* K3As7 in R3m, #160: r²SCAN+rVV10 volume 34 Å³ per atom
* KNbCl6 in P-6c2: r²SCAN+rVV10 volume 30 Å³ per atom
* PaCl4 in I41/amd, #141: r2SCAN volume 27 Å³ per atom; vs experimental value: volume 26.25 Å³/atom (diffraction)
* La5Pt2Sn in I4/mcm, #140, spin-paired calculation: PBE volume 30 Å³ per atom
* spinel LiCoNbO4: r²SCAN+U volume 11 Å³ per atom
* Na2Pd2Sn in P-3m1, #164: r2SCAN volume 21 Å³ per atom
* YInS2 in R-3m, #166: r²SCAN+rVV10 volume 25 Å³ per atom
* thortveitite-type In2Ge2O7: PBE volume 13 Å³ per atom; vs experimental value: volume 12.73 Å³/atom (300 K, diffraction)